Compound & Case & lab value & Functional & Result \\
\hline
high tridymite (silicon(IV) oxide) & - & a = 5.01, c = 8.18 Å (α-tridymite, hexagonal cell), density = 2.2 g/cm³ (high tridymite, high-temperature form) & r2SCAN meta-GGA & lattice constant a 5.236 Å; lattice constant c 8.542 Å; density 1.968 g/cm³; mean distance to the nearest neighbour 1.603 Å; shortest distance from O to its first shell of neighbours 1.602 Å; longest distance from O to its first shell of neighbours 1.603 Å \\
rock salt yttrium monoselenide & external pressure of 2 GPa & YSe (Fm-3m) at ambient pressure: volume = 23.76 Å³/atom (diffraction) & PET-OMAD-S (machine-learned potential) & volume 22 Å³ per atom \\